Simulation summary

Calculations on NbC (P-6m2) with r2SCAN meta-GGA yield a V/N of 12 Å3/atom. As measured, NbC (Fm-3m) has a volume of 11.16 Å³/atom (diffraction).

Calculations on MoWSi (Pmmn) with DFT (PBEsol) yield a polycrystalline longitudinal sound velocity of 6.083 km/s, a transverse sound velocity v_t of the polycrystalline aggregate of 3.342 km/s and an elastic Debye temperature θ_D of 453.0 K.

Calculations on Zn2MgF6 (P-31m) (at p = 8 GPa) with HSE06 hybrid DFT yield a theoretical energy gap of 7.2 eV.

Calculations on Bi2MgTe4 (R-3m) (strained +2.4% in shear between [0001] and [1-100]) with GFN1-xTB (tight binding) (remark: without LO-TO splitting) yield a maximum zone-center phonon frequency (no LO-TO splitting) of 261 cm-1.

With r2SCAN+D3(BJ), we obtain for ZnN2F2 (C2/m) a bulk modulus K of 27 GPa.

Calculations on TiBaN2 (P4/nmm) with PET-OMat-S (machine-learned potential) (remark: without LO-TO splitting) yield a maximum zone-center phonon frequency (no LO-TO splitting) of 762 cm-1.

With DFT (PBEsol), we obtain for Ga3AlPAs3 (Pmm2) (+1.5% biaxial strain in the (001) plane) a V/N of 22 Å3/atom.

With r2SCAN+SOC, we obtain for Al4NAs2Bi (I-4) a density of states within about 0.2 eV of the Fermi energy of 0.056 states/eV per atom.

Calculations on GaCuNi2 (P4/mmm) (strained +4.5% in shear between [110] and [001]) with r2SCAN+SOC yield a density of states within about 0.2 eV of the Fermi energy of 0.319 states/eV per atom, an E_strained − E_unstrained of 9.164 meV per atom and a stress in shear of 5.724 GPa.

With AFQMC, we obtain for zinc blende aluminum monophosphide (F-43m) a cohesion energy of 4.310 eV per atom. Measurements on AlP (F-43m) find a cohesive energy of 4.21 eV per atom (atomisation enthalpy).

Calculations on Ga2MnS2Se2 (P1) with DFT (PBEsol) yield a transverse sound velocity v_t of the polycrystalline aggregate of 2.213 km/s and an elastic Debye temperature θ_D of 259.6 K.

Calculations on ZnCd2C3N6 (C2/m) with DD-RSH-CAM yield a theoretical energy gap of 4.6 eV.